First-principles data

Crystal, Space group, Case, Functional, Result, measured
intermetallic NiCuZnAl, Cmm2, -, hybrid DFT (HSE06), calculated Eg 0.00 eV, -
beta-cristobalite silica, I-42d, -, non-SCC DFTB (tight binding), relative energy vs. the P41212 polymorph -0.63 meV atom⁻¹, -
intermetallic YRhIn2, Cmcm, -, rev-vdW-DF2, formation energy per atom -0.62 eV atom⁻¹, -
TiNbRu3Ga, Amm2, +3% uniaxial strain along [001], DFT (PBEsol), average volume per atom 14.5 Å³ per atom, -
ScAg2Ga2, I4/mmm, on the lattice of YAg2Ga2, HSE12s, lowest ω_opt(Γ) (< 0 if imaginary) 62.75 cm-1, -
tantalum molybdenum oxide (Ta2MoO8), Cmm2, -, DFT (PBEsol), "lowest ω_opt(Γ) (< 0 if imaginary) -302.8 cm-1; average high-frequency dielectric constant 6.146; n_avg (long-wavelength limit, mean over directions) 2.479", -
MgCdSi2As4, I-4, -2.4% uniaxial strain along [110], hybrid DFT (HSE06), calculated min. direct gap 1.979 eV, -
NiGeO3, R-3, -, HSEsol, bulk modulus B0 233 GPa, -
rhenium silicide (Re3Si), Pm-3n, -, PBEsol+SOC, electronic density of states near the Fermi level (within about 0.2 eV) 0.901 states/eV per atom, -
manganese nickel tin nitride (MnNi5Sn2N2), I4/mmm, -, hybrid DFT (HSE06), average volume per atom 11.9 Å³ per atom, -
MgCd3S2Se2, R-3m, -, DFT (r2SCAN), average volume per atom 21.0 Å³ per atom, -
niobium tungsten sulfide (NbWS4), Amm2, -, vdW-DF-cx, formation energy per atom -1.14 eV atom⁻¹, -
Ag2CdGeS4, I-4, -, DFT-LDA, average volume per atom 21.7 Å³ per atom, -
ZnScInSSe3, P1, -, PET-OMat-S (machine-learned potential), arithmetic mean of the Voigt and Reuss shear moduli 11.68 GPa; E_Hill 30.52 GPa; maximum phonon frequency at Γ (simulation cell) 326.4 cm-1; mixing enthalpy with respect to P1 ZnIn2SSe3 and P1 ZnSc2SSe3 9.318 meV atom⁻¹; Voigt-Reuss-Hill Poisson ratio ν_VRH 0.306; polycrystalline longitudinal sound velocity 3.149 km/s, -
Ga3Al2N5, I-4m2, at 6 GPa, hybrid DFT (HSE06), calculated min. direct gap 4.021 eV, "Al0.4Ga0.6N (alloy, wurtzite, P63mc): band gap = 4.22 eV (film, 295 K, optical transmission)"
L21 MnCo2Al, -, -, OFR2, net magnetic moment μ 1.00 μB per atom, saturation moment per atom = 1 μB